DFT results

SevenNet-0 (machine-learned potential) gives zinc-blende gallium nitride a G_Hill of 85.05 GPa, a Young's modulus E in the Hill approximation of 221.0 GPa, an elastic stiffness constant C11 of 248.1 GPa, an elastic stiffness constant C12 of 151.1 GPa, an elastic stiffness constant C44 of 123.8 GPa and a Hill-averaged Poisson ratio of 0.299. As measured, it has a C11 of 285 GPa (4.7 K, picosecond acoustics). As measured, GaN (F-43m) has a Young's modulus of 293 GPa (film, Berkovich nanoindentation), a C12 of 149 GPa (film, 515 nm, 295 K, surface Brillouin scattering) and a C44 of 157.7 GPa (film, 515 nm, 295 K, surface Brillouin scattering). As measured, GaN (P63mc) has a shear modulus of 118 GPa and a Poisson's ratio of 0.18 (single crystal, 298 K).
PBEsol predicts that 2H-silicon carbide in P6_3mc has a G_Hill of 185.3 GPa, a Young's modulus E in the Hill approximation of 434.9 GPa, an elastic stiffness constant C11 of 504.4 GPa, an elastic stiffness constant C12 of 109.9 GPa and an elastic stiffness constant C13 of 55.50 GPa. Experiment gives SiC (phase not stated) a shear modulus of 200 GPa (ceramic). Experiment gives SiC (α, P63mc) a Young's modulus of 483 GPa (single crystal, whisker, vendor data).
PET-OMAD-S (machine-learned potential) predicts that alpha-CsCl in Pm-3m has a G_Hill of 10.53 GPa, a Young's modulus E in the Hill approximation of 26.43 GPa, an elastic stiffness constant C11 of 36.80 GPa, an elastic stiffness constant C12 of 8.63 GPa, an elastic stiffness constant C44 of 8.65 GPa and a Hill-averaged Poisson ratio of 0.256. Experiment gives CsCl (Pm-3m) a shear modulus of 10 GPa (cubic, 293 K, polycrystal average from single-crystal data), a Young's modulus of 25 GPa, a C11 of 36.44 GPa (single crystal, 298 K), a C12 of 8.82 GPa (CsCl type, single crystal, 298 K), a C44 of 8 GPa (CsCl structure, single crystal, 298 K, adiabatic, ultrasonic) and a Poisson's ratio of 0.265 (CsCl type, 286 K, Hill average from single-crystal constants, ultrasonic pulse).
PBEsol predicts that tetragonal platinum(II) sulfide (-1.5% strain applied along the [001] axis) has a G_Hill of 32.21 GPa, a Young's modulus E in the Hill approximation of 90.33 GPa, an elastic stiffness constant C11 of 219.2 GPa, an elastic stiffness constant C12 of 67.41 GPa and an elastic stiffness constant C13 of 144.2 GPa.
PBEsol gives B2NP in P3m1 (+1.8% shear strain between [11-20] and [1-100]) a G_Hill of 190.7 GPa, a Young's modulus E in the Hill approximation of 444.3 GPa, an E_strained − E_unstrained of 1.660 meV/atom, a shear stress τ of 3.355 GPa, a Hill-averaged Poisson ratio of 0.165 and a longitudinal wave speed c_L in a polycrystal of 12.22 km/s.
PBEsol gives HgTe2Zn in P3m1 a G_Hill of 17.12 GPa, a Young's modulus E in the Hill approximation of 45.52 GPa, an elastic stiffness constant C11 of 66.52 GPa, an elastic stiffness constant C12 of 34.72 GPa, an elastic stiffness constant C13 of 28.30 GPa and an elastic stiffness constant C33 of 85.50 GPa.
PET-OMAD-S (machine-learned potential) predicts that F6MgPd in R-3 has a G_Hill of 29.19 GPa, a Young's modulus E in the Hill approximation of 67.63 GPa, an elastic stiffness constant C11 of 60.91 GPa, an elastic stiffness constant C12 of -2.06 GPa, an elastic stiffness constant C13 of 31.06 GPa and an elastic stiffness constant C33 of 87.94 GPa.
PBEsol predicts that rock-salt potassium fluoride has a G_Hill of 18.43 GPa, a Young's modulus E in the Hill approximation of 46.88 GPa, an elastic stiffness constant C11 of 72.69 GPa, an elastic stiffness constant C12 of 15.00 GPa, an elastic stiffness constant C44 of 13.55 GPa and a largest normal-mode wavenumber at the simulation cell's Brillouin-zone center of 204.0 cm^-1. Measurements on it find a shear modulus of 16.4 GPa (single crystal, Voigt-Reuss-Hill average of single-crystal constants), a Young's modulus of 41 GPa, a C11 of 65.6 GPa (single crystal, 300 K), a C12 of 15.2 GPa (single crystal, 300 K) and a C44 of 12.5 GPa (rocksalt).
PBEsol gives face-centered cubic strontium a G_Hill of 6.59 GPa, a Young's modulus E in the Hill approximation of 16.82 GPa, an elastic stiffness constant C11 of 15.79 GPa, an elastic stiffness constant C12 of 10.87 GPa, an elastic stiffness constant C44 of 12.43 GPa and a largest normal-mode wavenumber at the simulation cell's Brillouin-zone center of 108.8 cm^-1. As measured, it has a shear modulus of 6.08 GPa, a Young's modulus of 15.7 GPa, a C11 of 17 GPa (from measured phonon spectra), a C12 of 9.9 GPa (single crystal, 298 K) and a C44 of 9.9 GPa (from measured phonon spectra).
PET-OMAD-S (machine-learned potential) gives CuAl in R-3m a G_Hill of 38.24 GPa, a Young's modulus E in the Hill approximation of 102.6 GPa, an elastic stiffness constant C11 of 145.9 GPa, an elastic stiffness constant C12 of 86.08 GPa, an elastic stiffness constant C13 of 76.49 GPa and an elastic stiffness constant C33 of 212.4 GPa. Experiment gives CuAl (body-centred orthorhombic) a Young's modulus of 138 GPa.
PBEsol gives zinc-blende BeSe in F-43m (at 10 GPa) a G_Hill of 60.18 GPa, a Young's modulus E in the Hill approximation of 154.1 GPa, an elastic stiffness constant C11 of 171.5 GPa, an elastic stiffness constant C12 of 89.78 GPa and an elastic stiffness constant C44 of 77.99 GPa.
SevenNet-0 (machine-learned potential) predicts that CsCl-type HfRu has a G_Hill of 27.28 GPa, a Young's modulus E in the Hill approximation of 78.30 GPa, an elastic stiffness constant C11 of 232.1 GPa, an elastic stiffness constant C12 of 186.2 GPa, an elastic stiffness constant C44 of 30.63 GPa and a Hill-averaged Poisson ratio of 0.435.
PET-OMAD-S (machine-learned potential) gives GaIn2PSb2 in I-4m2 a G_Hill of 24.64 GPa, a Young's modulus E in the Hill approximation of 63.50 GPa, an elastic stiffness constant C11 of 89.43 GPa, an elastic stiffness constant C12 of 21.63 GPa, an elastic stiffness constant C13 of 39.17 GPa and an elastic stiffness constant C33 of 72.05 GPa.
PET-MAD-S 1.6 (machine-learned potential) gives Al2RhTi in P3m1 a G_Hill of 63.26 GPa, a Young's modulus E in the Hill approximation of 160.9 GPa, an elastic stiffness constant C11 of 187.0 GPa, an elastic stiffness constant C12 of 59.04 GPa, an elastic stiffness constant C13 of 78.81 GPa and an elastic stiffness constant C33 of 277.1 GPa.
MACE-MPA-0 (machine-learned potential) gives GeLiZn in P6_3mc a G_Hill of 16.73 GPa, a Young's modulus E in the Hill approximation of 44.89 GPa, an elastic stiffness constant C11 of 102.6 GPa, an elastic stiffness constant C12 of 49.82 GPa, an elastic stiffness constant C13 of 38.69 GPa and an elastic stiffness constant C33 of 38.98 GPa.
PET-OMAD-S (machine-learned potential) gives cubic rubidium telluride a G_Hill of 5.93 GPa, a Young's modulus E in the Hill approximation of 15.35 GPa, an elastic stiffness constant C11 of 21.12 GPa, an elastic stiffness constant C12 of 8.05 GPa, an elastic stiffness constant C44 of 5.56 GPa and a Hill-averaged Poisson ratio of 0.294.
PBEsol gives AgLa in Pm-3m (remark: doubtful) a G_Hill of 11.96 GPa, a Young's modulus E in the Hill approximation of 33.56 GPa and a Hill-averaged Poisson ratio of 0.403.
SevenNet-0 (machine-learned potential) predicts that chalcopyrite AlAs2Ga has a G_Hill of 30.04 GPa, a Young's modulus E in the Hill approximation of 77.69 GPa, an elastic stiffness constant C11 of 92.03 GPa, an elastic stiffness constant C12 of 47.56 GPa, an elastic stiffness constant C13 of 47.85 GPa and an elastic stiffness constant C33 of 92.09 GPa.
PBEsol predicts that AlBP2 in P-4m2 (-0.75% biaxial strain parallel to (110)) has a G_Hill of 75.18 GPa, a Young's modulus E in the Hill approximation of 186.4 GPa, an E_strained − E_unstrained of 1.250 meV/atom, an average in-plane stress (tensile positive) of -1.591 GPa and a Hill-averaged Poisson ratio of 0.240.
PBEsol gives rutile-type osmium dioxide a G_Hill of 94.73 GPa, a Young's modulus E in the Hill approximation of 258.3 GPa, an elastic stiffness constant C11 of 333.5 GPa, an elastic stiffness constant C12 of 299.7 GPa, an elastic stiffness constant C13 of 239.4 GPa and an elastic stiffness constant C33 of 692.7 GPa.
PBEsol gives MgO2Zn in P3m1 a G_Hill of 43.33 GPa, a Young's modulus E in the Hill approximation of 117.3 GPa, an elastic stiffness constant C11 of 200.4 GPa, an elastic stiffness constant C12 of 113.7 GPa and an elastic stiffness constant C13 of 99.58 GPa.
PET-MAD-S 1.6 (machine-learned potential) gives C2SiW in P3m1 a G_Hill of 106.5 GPa, a Young's modulus E in the Hill approximation of 278.7 GPa, an elastic stiffness constant C11 of 404.7 GPa, an elastic stiffness constant C12 of 160.1 GPa, an elastic stiffness constant C13 of 135.1 GPa and an elastic stiffness constant C33 of 513.3 GPa.
PET-OMAD-S (machine-learned potential) gives zinc-blende AlP in F-43m a G_Hill of 42.80 GPa, a Young's modulus E in the Hill approximation of 109.5 GPa, an elastic stiffness constant C11 of 121.1 GPa, an elastic stiffness constant C12 of 63.56 GPa, an elastic stiffness constant C44 of 55.87 GPa and a Hill-averaged Poisson ratio of 0.279.
PET-MAD-S 1.6 (machine-learned potential) gives W2RuAl5 in P4/mmm a G_Hill of 79.57 GPa, a Young's modulus E in the Hill approximation of 205.7 GPa, an elastic stiffness constant C11 of 244.0 GPa, an elastic stiffness constant C12 of 149.6 GPa, an elastic stiffness constant C13 of 102.5 GPa and an elastic stiffness constant C33 of 288.2 GPa.
r²SCAN predicts that antifluorite potassium selenide has a G_Hill of 8.58 GPa, a Young's modulus E in the Hill approximation of 22.15 GPa, an elastic stiffness constant C11 of 30.47 GPa, an elastic stiffness constant C12 of 11.33 GPa and an elastic stiffness constant C44 of 7.97 GPa.
PET-OMAD-S (machine-learned potential) gives smithsonite (zinc carbonate) in R-3c (under 10 GPa) a G_Hill of 67.67 GPa, a Young's modulus E in the Hill approximation of 180.2 GPa, an elastic stiffness constant C11 of 329.9 GPa, an elastic stiffness constant C12 of 151.8 GPa, an elastic stiffness constant C13 of 124.6 GPa and an elastic stiffness constant C33 of 202.0 GPa.
PBEsol gives KS2Y in R-3m a G_Hill of 30.06 GPa, a Young's modulus E in the Hill approximation of 74.35 GPa, an elastic stiffness constant C11 of 96.54 GPa, an elastic stiffness constant C12 of 25.90 GPa and an elastic stiffness constant C13 of 25.87 GPa.
PET-OMAD-S+D3(BJ) (machine-learned potential) gives Li8OSe3 in Pm-3m a G_Hill of 30.32 GPa, a Young's modulus E in the Hill approximation of 75.10 GPa, a largest normal-mode wavenumber at the simulation cell's Brillouin-zone center of 566.9 cm^-1 and a Hill-averaged Poisson ratio of 0.238.
PET-OMAD-S (machine-learned potential) gives antiperovskite Ca3NBi in Pm-3m a G_Hill of 51.31 GPa, a Young's modulus E in the Hill approximation of 119.2 GPa, an elastic stiffness constant C11 of 124.0 GPa, an elastic stiffness constant C12 of 26.06 GPa, an elastic stiffness constant C44 of 52.92 GPa and a Hill-averaged Poisson ratio of 0.162.
PBE+D3(BJ) gives orthorhombic SiS2 in Ibam (+2.4% biaxial strain in the (100) plane) a G_Hill of 7.50 GPa, a Young's modulus E in the Hill approximation of 19.32 GPa, an E_strained − E_unstrained of 5.601 meV/atom, an average in-plane stress (tensile positive) of 1.684 GPa and a Hill-averaged Poisson ratio of 0.288.
PBEsol predicts that InN3ScY in P3m1 has a G_Hill of 106.0 GPa, a Young's modulus E in the Hill approximation of 267.1 GPa, an elastic stiffness constant C11 of 355.3 GPa, an elastic stiffness constant C12 of 112.7 GPa and an elastic stiffness constant C13 of 97.69 GPa.
PBEsol gives CdS2Zn in P-4m2 a G_Hill of 24.07 GPa, a Young's modulus E in the Hill approximation of 64.79 GPa, a largest normal-mode wavenumber at the simulation cell's Brillouin-zone center of 306.6 cm^-1, a mixing energy relative to ZnS and CdS in the F-43m structure of 16.13 meV/atom, a Hill-averaged Poisson ratio of 0.346 and a longitudinal wave speed c_L in a polycrystal of 4.709 km/s.